DFT results

compound; space group; case; functional; work function Φ [eV]; experiment
(01-12) ordered Zr0.5Ti0.5N surface; R-3m, No. 166; -; DFT-r2SCAN; 3.6; -
SmMnSi2; Cmcm; (131) surface; DFT-r2SCAN; 4.2; -
(10-2) Zr6Sn2C surface; P21/c, No. 14; -; DFT-r2SCAN; 3.5; -
WO2; P42/mnm; (110) surface; r2SCAN+U; 4.5; WO2 (P21/c): work function 4.95 eV
(210) perovskite SrIrO3 surface; -; -; DFT-r2SCAN; 4.6; SrIrO3 (orthorhombic perovskite, Pnma): work function 5.3 eV (film, XPS secondary electron cut-off)
(111) ScHfPt2 surface; Fm-3m, No. 225; -; DFT-r2SCAN; 3.2; -
(001) Ba4ZnO surface; P4/nmm, No. 129; -; DFT-r2SCAN; 2.6; -
Zr2Pt2N; P-3m1; (0001) surface; DFT-r2SCAN; 4.0; -
TaSe3; P21/m; (10-1) surface; r2SCAN+D4; 5.2; -
Ba2O; P-3m1; (20-21) surface; r2SCAN+rVV10; 2.6; -
UCo2B2; I4/mmm; (114) surface; DFT-r2SCAN; 3.4; -
(01-15) Ag2Al3C surface; P-3m1, No. 164; -; DFT-r2SCAN; 4.0; -
(21-30) MnAuSe2 surface; P63/mmc, No. 194; -; DFT-r2SCAN; 5.2; -
Sm5NiBi2; I4/mcm; (211) surface; DFT-r2SCAN; 2.8; -
Lu5Pd2Cu2; I4/mmm; (001) surface; DFT-r2SCAN; 3.5; -
NaBa12Ag6; Im-3; (321) surface; DFT-r2SCAN; 2.4; -